Simulation summary

Q: What does CHGNet 0.3.0 (machine-learned potential) give for Tl5Bi3 (I4/mcm) (uniaxial strain ε = -0.75% along [100])?
A: The strain energy is 0.064 meV per atom and the σ (uniaxial, tension positive) is -0.061 GPa.

Q: What does r²SCAN give for MoSbI (P-6m2) (on the lattice of MoAsI)?
A: The electronic density of states near the Fermi level (within about 0.2 eV) is 0.862 states/eV per atom.

Q: What does PBEsol give for silicon(IV) oxide (C2) (uniaxial strain ∥ [010]: -3%, transverse dimensions constant)?
A: The strain energy is 4.730 meV per atom and the σ (uniaxial, tension positive) is -2.785 GPa.

Task: estimate the SCAN result for a 2D sheet of Sn4S2SeTe (cell parameters taken from Ge4S2SeTe) (remark: doubtful: it relaxed to a cell whose proportions differ from the given one's by over 8%).
Answer: valence band maximum below the vacuum level 4.15 eV

Task: estimate the PET-OMat-S (machine-learned potential) result for Pb4SSe3 (P4/mmm) (-4.5% uniaxial strain along [001]).
Answer: volume 28.3 Å3/atom

Task: estimate the r²SCAN result for a 2D sheet of PtPI (remark: doubtful).
Answer: valence band maximum below the vacuum level 4.65 eV

Task: estimate the LDA result for FeCo2NiB4 (Pm) (uniaxial strain ε = +2% along [010]) (remark: doubtful: the gap is so narrow that the bands may be crossed or inverted).
Answer: calculated electronic band gap 0.02 eV

Q: What does PET-OMat-S+D3(BJ) (machine-learned potential) give for Al2SeS (P63mc) (remark: without LO-TO splitting)?
A: The highest phonon wavenumber at q = 0 (without LO–TO splitting) is 474 1/cm.

Task: estimate the PBEsol result for ZrCu (Pm-3m).
Answer: bulk modulus B0 130 GPa
Measurements on ZrCu (amorphous) find a bulk modulus of 121.5 GPa (ultrasonic velocity).

Task: estimate the PBE result for PbZn5SeTe5 (P3m1) (remark: doubtful: the gap is so narrow that the bands may be inverted).
Answer: electron effective mass m* 0.18 m_e

Task: estimate the MACE-MPA-0 (machine-learned potential) result for FeCoO2 (P3m1) (uniaxial strain ε = -0.75% along [0001]).
Answer: volume 10.6 Å3/atom

Q: What does PBE0@PBE give for a sheet of BiSbSe3?
A: The electron affinity is 4.48 eV.

Q: What does WC give for Nb6CN2 (P-3m1) (remark: doubtful: the average over energy may be far from the value at the Fermi level itself, and can even change the other way)?
A: The electronic density of states near the Fermi level (within about 0.2 eV) is 0.432 states/eV per atom.

Q: What does GW (G₀W₀@PBE) give for SnSi3 (P-4m2)?
A: The calculated electronic band gap is 0.64 eV.

Q: What does LDA give for MgIr6Ga6 (P6/mmm) (P = 8 GPa)?
A: The electronic density of states near the Fermi level (within about 0.4 eV) is 0.599 states/eV per atom.

Task: estimate the MACE-MPA-0+D3(BJ) (machine-learned potential) result for potassium nonachlorodimolybdate(III) (P63/mmc) (+1.2% isotropic strain within the (0001) plane).
Answer: volume 26.4 Å3/atom
In the lab, unstrained K3Mo2Cl9 (P63/m) shows a volume of 25.91 Å³/atom (diffraction).

Q: What does GFN1-xTB (tight binding) give for tungsten(VI) sulfide (Pm-3m) (+4.5% isotropic strain within the (001) plane) (remark: without LO-TO splitting)?
A: The highest phonon wavenumber at q = 0 (without LO–TO splitting) is 440 1/cm.

Task: estimate the PBE result for cobalt monosilicide (F-43m).
Answer: electronic density of states near the Fermi level (within about 0.2 eV) 0.489 states/eV per atom and mean carrier speed at the Fermi energy 5.837 10⁵ m/s

Q: What does GFN1-xTB (tight binding) give for Bi2Se3 (Pnma) (-1% biaxial strain in the (100) plane)?
A: The volume is 24.9 Å3/atom.
As measured, unstrained Bi2Se3 (Pnma) has a volume of 28.11 Å³/atom (diffraction).

Task: estimate the PBEsol result for Ga8P3As5 (P2) (uniaxial strain ∥ [100]: -2.25%, transverse dimensions constant).
Answer: directionally averaged hole effective mass (harmonic mean) 0.142 m_e, strain energy 5.492 meV per atom and σ (uniaxial, tension positive) -3.499 GPa

Q: What does PBEsol give for CsInCl2 (Cmcm) (cell parameters taken from CsNaCl2)?
A: The directionally averaged hole effective mass (harmonic mean) is 0.587 m_e.

Q: What does PBEsol give for BAl3As4 (Amm2) (Imm2 ordering)?
A: The volumetric mass density is 3.962 g/cc, the mean nearest-neighbour distance is 2.276 angstrom, the lattice parameter a is 3.842 angstrom, the lattice parameter b is 7.747 angstrom and the c-axis length is 11.02 angstrom.

Q: What does HSE06@PBE give for MgCdSn2O6 (R3) (+2% isotropic strain within the (0001) plane)?
A: The calculated electronic band gap is 3.07 eV.

Task: estimate the optB88-vdW result for L10 NiFe (P4/mmm).
Answer: net spin moment 1.60 μB/atom
Experiment gives Fe0.5Ni0.5 (alloy, Fm-3m) a saturation moment per atom of 1.56 μB (single crystal, 300 K, disordered, volume magnetization).